Computed values

Within HSE06, rhombohedral Ba-Ni-Cu compound BaNiCu₂ (R3m, No. 160) ((0001) biaxial strain, ε = +1%) is found to have a computed VBM–CBM gap of 0.00 eV. triclinic ScPS₄ (P1̄, No. 2) was studied in MN15, where its computed VBM–CBM gap equals 4.50 eV. CaYAg2Sn2 (P-3m1) was studied in HSE06, where its computed VBM–CBM gap equals 0.00 eV. Within HSE06, tetragonal SrSnO₃ (strontium tin oxide) (P4/mbm, No. 127) is found to have a computed VBM–CBM gap of 3.29 eV. When SrSnO3 (Pnma) is measured, the band gap is 3.88 eV (powder, optical absorption edge). rhombohedral Sr₃Bi₂S₆ (strontium bismuth sulfide) (R3̄m, No. 166) (constrained to the Sr₃Bi₂Se₆ lattice) was studied in TASK (remark: doubtful: a control may not isolate what it is meant to, or may not be quite as described), where its computed VBM–CBM gap equals 2.28 eV. monoclinic Y₃Te₂Se₂ (C2/m, No. 12) was studied in GGA-PBEsol, where its computed VBM–CBM gap equals 0.00 eV. tetragonal UPd₂Si₂ (uranium palladium silicide) (I4/mmm, No. 139) ((001) biaxial strain, ε = +2.4%) was studied in HSE06, where its computed VBM–CBM gap equals 0.00 eV. As measured, unstrained UPd2Si2 (ThCr2Si2 type, I4/mmm) has a band gap of 0 eV (a metal, no gap). Within GGA-PBEsol, Ti2W5 (Fmmm) (-2.25% biaxial strain in the (001) plane, other dimensions held) is found to have a computed VBM–CBM gap of 0.00 eV. rhombohedral Pb₂TiBiSe₆ (lead titanium bismuth selenide) (R3̄, No. 148) ((0001) biaxial strain, ε = -1%) was studied in HSE06, where its computed VBM–CBM gap equals 0.00 eV. HfZrMo4O16 (Pm) (-0.8% biaxial strain in the (001) plane) was studied in mBEEF, where its computed VBM–CBM gap equals 3.57 eV. Within HSE12, trigonal ordered Ga₀.₅Al₁.₅NP (P3m1, No. 156) is found to have a computed VBM–CBM gap of 0.36 eV. C22H14N2O2S (C2/c) (+1.6% biaxial strain in the (100) plane, other dimensions held) was studied in PBE0-1/3, where its computed VBM–CBM gap equals 3.84 eV. hexagonal U-Co-Al compound UCoAl₄ (P6̄2m, No. 189) (+3% strain along the [0001] axis, no transverse cell relaxation) was studied in r²SCAN (remark: doubtful), where its computed VBM–CBM gap equals 0.00 eV. Within rVV10, monoclinic ordered MoSe₁.₅Te₀.₅ (Cm, No. 8) is found to have a computed VBM–CBM gap of 0.00 eV. Experiment gives MoSe1.5Te0.5 (alloy, P63/mmc) an optical gap of 1.42 eV (1 layer, photoluminescence peak). Within GGA-PBEsol, CdZn5SSe5 (P3m1) (-2.4% uniaxial strain along [11-20]) is found to have a computed VBM–CBM gap of 1.08 eV. monoclinic ordered SrAuIn₀.₅Ga₂.₅ (C2, No. 5) was studied in HSE06, where its computed VBM–CBM gap equals 0.00 eV.